Computed values

rhombohedral germanium monoselenide [R3m]
functional: HSE06
calculated minimum direct band gap: 0.52 eV
calculated band-gap energy (incl. SOC): 0.49 eV
expt.: GeSe (Pnma): smallest direct gap 1.15 eV (single crystal, room-temperature absorption), band gap 1.08 eV (powder, optical reflectance)

O33Se8Zn8 [P1]
functional: HSE06
mean atomic volume: 17.6 Å3/atom

molybdenite (molybdenum disulphide) [P6_3/mmc]
functional: HSE06
calculated E_gap: 1.42 eV

NiIrSb2 [Pnnm]
functional: r2SCAN
mass per unit volume: 11.14 g/cm3
cohesive energy of the solid: 4.50 eV per atom
electronic density of states at the Fermi level N(E_F): 0.41 per eV per atom

Bi16NiO56Ti15 [C2]
functional: r2SCAN
net magnetization: 0.00 Bohr magnetons per atom

Mg5N8Tc2 [Pm]
functional: r2SCAN
mass per unit volume: 3.48 g/cm3
E_compound − E_competing phases: 48 meV/atom
cohesive energy of the solid: 4.58 eV per atom

Ni12ScTi3 [Im-3m]
functional: r2SCAN
shear modulus: 99 GPa
Young modulus: 255 GPa

As8Sr3Te3 [C2/m]
functional: r2SCAN+rVV10
formation energy: -0.82 eV per atom

Ti3TaN2 [Cmcm], (112) surface
functional: r2SCAN
WF: 3.22 eV

LaCoO3 [P-1]
functional: r2SCAN+U
mean atomic volume: 11.5 Å3/atom
expt.: LaCoO3 (Pm-3m): volume 11.15 Å³/atom (diffraction)

Dy2Ru2Sn [C2/c]
functional: r2SCAN
remark: 4f moments left out
net magnetization: 0.00 Bohr magnetons per atom

Ba4O6Sn [R-3c]
functional: HSEsol
formation energy: -2.53 eV per atom

RhRu5Ta4 [C2/m]
functional: r2SCAN
shear modulus: 118 GPa
Young modulus: 309 GPa

Ba7Cu4Ir4O24Pd [Cmm2]
functional: r2SCAN+U
mean atomic volume: 13.6 Å3/atom

MgZr4Pt4Au2Pb4Sn [I-4], (001) surface
functional: r2SCAN+rVV10
remark: may be polar
surface energy: 1.52 J/m^2

As2STe2 [R-3m]
functional: rev-vdW-DF2
formation energy: -0.07 eV per atom

AlBi3O6 [P2_1]
functional: r2SCANh
mean atomic volume: 15.5 Å3/atom

titanium oxysulfate [C2/c]
functional: HSE06
calculated minimum direct band gap: 4.32 eV

dicalcium aluminate [Pmna]
functional: r2SCAN
incompressibility: 150 GPa

AsKMg [P4/nmm]
functional: HSE06+D3
calculated minimum direct band gap: 2.35 eV
calculated band-gap energy (incl. SOC): 2.20 eV
mass per unit volume: 3.07 g/cm3
E_compound − E_competing phases: -135 meV/atom

Ta3Be2Si [Cmcm]
functional: LDA
incompressibility: 220 GPa

AlGe8Pr12Si3(001) slab [Amm2]
functional: r2SCAN
remark: on the second side of (001), next to Al and Pr
dissociation barrier of adsorbed N2 (r2SCAN): 0.91 eV
N2 dissociated-state energy with the fragments next to each other (r2SCAN meta-GGA): -1.69 eV

MgO8Rh3Tl2 [P6_3/mmc]
functional: r2SCAN
remark: the magnetic order is undecided
largest atomic magnetic moment: 0.19 μB
spontaneous magnetization: 0.00 T
magnitude of the spin polarisation of the Fermi-level density of states: 0.00 %
min(E_non-FM) − E_FM: -2 meV per magnetic atom

CuTaS3 [Pnma], (103) surface
functional: r2SCAN
surface energy: 0.27 J/m^2

RuSi2 [C2/m], (20-1) surface
functional: r2SCAN
surface energy: 1.84 J/m^2

C2Ga2V3 [P6_3/mmc]
functional: r2SCAN
net magnetization: 0.00 Bohr magnetons per atom

F24P8PtRu(11-20) slab [R3m]
functional: r2SCAN+rVV10
surface energy: 0.07 J/m^2

Co3Th [P2_1/m]
functional: r2SCAN
shear modulus: 34 GPa
Young modulus: 92 GPa

SiC2 [P41212]
functional: r2SCAN
CBM effective mass: 0.83 mₑ

MgMnSc4Se8 [F-43m]
functional: r2SCAN
calculated minimum direct band gap: 1.13 eV

In3Te2(0001) slab [R-3m]
functional: r2SCAN+rVV10
WF: 4.24 eV

BiZr4Te3 [Pmmn]
functional: r2SCAN+rVV10
formation energy: -0.90 eV per atom